Mg4CdSe5 (Cmc21) / HSE06 / calculated E_gap 3.11 eV
(010)-oriented BaSn surface (Cmcm) / r2SCAN / surface energy γ 0.30 J m⁻²
Li2PdBr4 (Cmce), (111) surface / r2SCAN+rVV10 / surface energy γ 0.26 J m⁻²
Bi2CdO4 (P-1) / r2SCAN / density ρ 7.95 g/cm^3 / decomposition energy ΔEd (compound minus competing phases) 54 meV atom⁻¹ / cohesive energy (E_coh) 3.66 eV atom⁻¹
Zr2SnO2 (I4/mmm) / r2SCAN+rVV10 / elastic shear modulus 46 GPa / Young's modulus (Y) 125 GPa
AlTaO4 (C2/m) / r2SCAN / formation enthalpy -3.21 eV atom⁻¹
Fe6SnSi (P4/mmm) / r2SCAN / ΔE for the lowest-energy site swap of two unlike atoms 0.19 eV
(301)-oriented YNi4In6 surface (I-42m), treated as non-magnetic / r2SCAN / surface energy γ 1.30 J m⁻²
(111)-oriented HfZrOs2 surface (Fm-3m) / r2SCAN / surface energy γ 3.00 J m⁻²
hexagonal HoInO3 / HSE06 (remark: 4f levels left out) / calculated E_gap 3.50 eV
(221)-oriented Mo2RuB2 surface (Pnnm) / r2SCAN / surface energy γ 2.73 J m⁻²
NdB (Cmcm) / r2SCAN+D4 / E_exf 85.7 meV Å⁻² / exfoliation energy excluding the vdW contribution 76.57 meV Å⁻²
Hf12Mo4C15F (R3m), treated as non-magnetic / r2SCAN / cell volume per atom 12.0 Å³/atom
TmAgTe2 (P-3m1) / r2SCAN+rVV10 / cell volume per atom 27.9 Å³/atom
Ba2InO (Cmcm), neutral Vac_In defect, indium-rich environment / r2SCAN+rVV10 / formation energy 1.23 eV
CaScIn6 (P4/mmm), neutral Vac_Sc defect, scandium-rich environment / r2SCAN / formation energy 1.51 eV
PbCl2 (Fm-3m), (110) surface, atoms: as cut / r2SCAN+rVV10 / semilocal ionization energy 6.58 eV / semilocal EA 2.83 eV
gamma2-Cr5Al8 / r2SCAN / formation enthalpy -0.05 eV atom⁻¹; vs measured: formation enthalpy = -197 kJ/mol (γ2)
Ca2Pt2Sn (C2/c), (010) surface / r2SCAN+rVV10 / surface energy γ 1.14 J m⁻²
TlNiS (I41/a) / r2SCAN+rVV10 (remark: the magnetic order is undecided) / largest atom-resolved magnetic moment 0.77 μB / magnetic polarization J 0.19 T / spin polarization ratio at the Fermi energy (absolute value) 3 % / FM stabilisation energy against the most favourable competing order 1 meV per magnetic atom
(150)-oriented Hf2ZnN surface (Cmcm) / r2SCAN / surface energy γ 1.75 J m⁻²
Sc2Se3 (Fddd), F_i defect / the study of a defect (r2SCAN, against HSE06's band edges) / formation energy of the defect with the Fermi level at mid-gap, under growth conditions that favour it 1.93 eV / interstitial formation energy at mid-gap (elemental reference) -2.11 eV
B13C2 (R-3m) / r2SCAN / elastic shear modulus 165 GPa / Young's modulus (Y) 399 GPa; vs measured: shear modulus = 203 GPa, Young's modulus = 475 GPa
(101)-oriented NbRh surface (P4/mmm) / r2SCAN (remark: on (101), O next to Nb, H to Nb and Rh) / r2SCAN activation energy for dissociation of adsorbed H2O 0.27 eV / r2SCAN dissociative adsorption energy of H2O (adjacent fragments) -2.52 eV